formula & symmetry & case & method & remark & result & expt. \\
\hline
Ge$_2$MgMnO$_6$ & R3, no. 146 & - & r2SCAN+U & - & modulus of rigidity (G) 88 GPa; Young's modulus E 229 GPa & - \\
hafnon (HfO$_4$Si) & - & temperature: 300 & r2SCAN meta-GGA & - & highest principal lattice thermal conductivity (LTC) at 300 K from an r2SCAN phonon BTE calculation 22.26 W m-1 K-1; lattice contribution to the thermal conductivity at 300 K (directional average, single isotope per element, r2SCAN + BTE) 20.44 W m-1 K-1; four-phonon scattering fraction for heat-carrying modes at 300 K from the Boltzmann transport equation with r2SCAN 3.2 %; MFP below which phonons contribute 50% of κ$_{lat}$ at 300 K (r²SCAN, BTE) 88.5 nm; κ$_L$ along a at 300 K (BTE, r2SCAN) 19.32 W m-1 K-1; κ$_{ph}$(300 K) parallel to b from the Peierls–Boltzmann equation at the r²SCAN level 19.32 W m-1 K-1 & thermal conductivity 13.3 W/(m K) (polycrystal, 97.6% dense, 303 K, laser flash and hot disk) \\
NbRhTa$_2$ & Fm$\bar{3}$m, no. 225 & - & r2SCAN, for the best-conducting or the mean polarisation & above a zero of ε1 at 0.46 eV that is too damped to count & energy ħω_pl of the lowest plasma resonance (highest-conductivity or mean polarisation) 11.23 eV & - \\
O$_{19}$Rb$_8$Ta$_6$(0 0 1) slab & I4/m, no. 87 & - & r2SCAN meta-GGA & - & specific surface energy 0.42 J m-2 & - \\
Mn15WO32 & Fmmm & - & r2SCAN+U & - & ρ$_{calc}$ 5.52 g/cm^3; energy relative to the most stable decomposition products 18 meV atom⁻¹; total DOS at the Fermi energy 0.09 per eV per atom & - \\
K2HgSnTe4 & I-42m & - & HSE06 with spin-orbit coupling & - & fraction of the CBM spin texture along a single axis (HSE06) 50 %; HSE06 spin splitting at the conduction band minimum 4 meV; HSE06 band gap including spin-orbit coupling 0.93 eV; VBM spin splitting (HSE06) 14 meV; HSE06 Rashba coefficient α$_R$ at the VBM 0.01 eV Å; HSE06 k-linear spin-splitting coefficient at the CBM 0.23 eV Å & - \\
Cu$_4$P$_{10}$Sn & R3m, no. 160 & temperature: 600, bands: hse06, carriers: electrons, doping: 19 & r2SCAN's bands fitted to HSE06's (with spin-orbit coupling) & - & band-gap energy of the bands employed, from HSE06 with spin-orbit coupling (SOC) 1.07 eV & - \\
Be$_3$Te$_4$Zn(3 1 0) slab & P$\bar{4}$3m, no. 215 & - & r2SCAN+rVV10 & perhaps lowered by a distortion & specific surface energy 0.72 J m-2 & - \\
Be$_2$GeO$_4$ & R$\bar{3}$, no. 148 & temperature: 300, mass of: Be, mass: 24.3 & Boltzmann equation in PET-MAD, on a structure that the potential relaxed and DFT didn't, with Be's mass set to 24.3 & - & orientationally averaged κ$_{ph}$ at T = 300 K from the BTE with a machine-learned force field and an artificial mass for one element 27.39 W m-1 K-1; lattice thermal conductivity along the most conductive direction at 300 K from the Boltzmann transport equation (machine-learned potential, atomic mass of one element changed) 35.35 W m-1 K-1; smallest principal value of the MLIP-based BTE lattice thermal conductivity tensor at 300 K with the mass of one element artificially altered 23.41 W m-1 K-1; lattice thermal conductivity anisotropy ratio κ$_{max}$/κ$_{min}$ at 300 K (BTE, machine-learned potential, one element's mass changed) 1.51; directionally averaged lattice thermal conductivity of the isotopically pure crystal at 300 K from the Boltzmann transport equation using a machine-learned interatomic potential, with a modified mass for one element 28.13 W m-1 K-1; average phonon linewidth-to-frequency ratio at 300 K from the Boltzmann transport equation using a machine-learned potential with the mass of one element altered 0.55 % & - \\
ZnAl4As4Se & R3m & temperature: 300 & HSE06 hybrid DFT & - & lattice contribution to the thermal conductivity at 300 K, maximum over all directions (Boltzmann transport, HSE06) 27.20 W m-1 K-1; isotopically pure mean κ$_L$ at 300 K (HSE06, BTE) 23.73 W m-1 K-1; proportion of heat-carrying phonon scattering due to 4-phonon interactions at 300 K (Peierls-Boltzmann equation, HSE06 hybrid functional) 11.6 %; phonon mean free path at 50% cumulative lattice thermal conductivity at 300 K (BTE, HSE06) 114.7 nm; phonon thermal conductivity along a at 300 K from the BTE with HSE06 force constants 27.20 W m-1 K-1; phononic thermal conductivity κ$_{ph}$ parallel to the crystallographic b axis at 300 K from the BTE at the HSE06 level 27.20 W m-1 K-1 & - \\
BaO$_6$Sr$_2$U & Pc, no. 7 & - & a photodiode's simulation (drift-diffusion, with HSE06's gap and AMSET on r2SCAN's bands) & - & photodiode cut-off frequency 0.17 GHz; product of 3 dB bandwidth and QE 0.17 GHz; saturation current density J$_{sat}$ 24.5 A/cm²; quantum efficiency under 248 nm illumination 100 % & - \\
AgBi$_2$S$_2$Se$_3$SnTl & R3m, no. 160 & - & r2SCAN+rVV10 & - & enthalpy of formation -0.41 eV/atom & - \\
ordered AgW$_{0.5}$Mo$_{0.5}$O$_3$ & Fm$\bar{3}$m, no. 225 & - & r2SCAN meta-GGA & - & largest local moment 0.19 Bohr magnetons; J$_s$ 0.04 T; magnitude of the spin polarisation P at the Fermi energy 15 % & - \\
AlIrSi$_6$ & R$\bar{3}$m, no. 166 & - & r2SCAN meta-GGA & - & modulus of rigidity (G) 51 GPa; Young's modulus E 131 GPa & - \\
MoO$_4$Pb & P2$_1$/c, no. 14 & - & r2SCAN meta-GGA & - & modulus of rigidity (G) 24 GPa; Young's modulus E 60 GPa & MoO4Pb (I41/a): shear modulus 24 GPa, Young's modulus 66 GPa \\
F$_2$NbO$_2$Tl & Amm2, no. 38 & - & DD-RSH-CAM with spin-orbit coupling & - & calculated energy gap 5.26 eV & - \\
BaBi$_4$Cs$_3$O$_{12}$ & Im$\bar{3}$m, no. 229 & - & r2SCAN+rVV10 & - & bulk elastic modulus 116 GPa & - \\
BiSbTe2Se2 & Cm & - & r2SCAN+rVV10 & - & magnetization M 0.00 μB per atom & - \\
B$_{24}$H$_4$La$_3$Sr$_2$ & I4/mmm, no. 139 & - & r2SCAN meta-GGA & - & enthalpy of formation -0.58 eV/atom & - \\
ordered Ge$_{0.125}$Si$_{0.875}$O$_2$ & P3$_1$21, no. 152 & - & HSE06 hybrid DFT & - & volume 13.2 Å³/atom & - \\
HfO$_2$ & Pbca, no. 61 & - & r2SCAN meta-GGA & - & modulus of rigidity (G) 107 GPa; Young's modulus E 277 GPa & HfO2 (P21/c): shear modulus 109.2 GPa (powder, sonic resonance at room temperature); HfO2 (monoclinic, P21/c): Young's modulus 246 GPa (ceramic, 298 K) \\
CuHfInSe$_3$ & Cmcm, no. 63 & - & HSE06 hybrid DFT & - & calculated energy gap 0.94 eV & - \\
GePdTi & F$\bar{4}$3m, no. 216 & temperature: 300 & Boltzmann equation in PET-MAD, on a structure that the potential relaxed and DFT didn't & - & relative coherence contribution to the lattice thermal conductivity at 300 K (BTE, machine-learned potential) 1.00 %; relative contribution of four-phonon processes to the scattering of heat-carrying modes at 300 K, from the Boltzmann transport equation with a machine-learned potential 4.0 %; Λ$_{50}$ at 300 K (phonon BTE, MLIP) 90.3 nm; BTE-calculated a-axis lattice thermal conductivity κ$_L$ at T = 300 K using a machine learning potential (MLP) 21.70 W m-1 K-1; lattice contribution to the thermal conductivity along b at 300 K (Boltzmann transport, ML interatomic potential) 21.70 W m-1 K-1; κ$_L$,c(300 K) from MLIP + phonon BTE 21.70 W m-1 K-1 & - \\
LaNi$_4$Pd$_8$ & I4/mmm, no. 139 & - & r2SCAN meta-GGA & - & magnetization M 0.36 μB per atom & - \\